{"compound": "γ-YPS", "method": "r²SCAN", "volume [Å³ per atom]": 12.9, "lab value": "Y2Si2O7 (C2/m): volume = 12.92 Å³/atom (280 K, diffraction)"}
{"compound": "Ra2BiPaO6", "space_group": "R-3", "method": "r²SCAN", "volume [Å³ per atom]": 18.0}
{"compound": "Cr2 Ni1 O6", "space_group": "No. 136", "method": "r²SCAN", "volume [Å³ per atom]": 9.2}
{"compound": "Au5 Na3 Si2", "space_group": "No. 164", "method": "r²SCAN", "volume [Å³ per atom]": 22.7}
{"compound": "AgAuOF2", "space_group": "Pnma", "method": "PBE", "volume [Å³ per atom]": 16.6}
{"compound": "Al3 Ni2 Y13", "space_group": "No. 71", "method": "r²SCAN", "volume [Å³ per atom]": 27.9}
{"compound": "ordered Na0.5Li0.5N3", "space_group": "No. 2", "method": "r²SCAN", "volume [Å³ per atom]": 12.3}
{"compound": "thallous selenite", "space_group": "No. 12", "method": "r2SCAN+rVV10", "volume [Å³ per atom]": 20.2}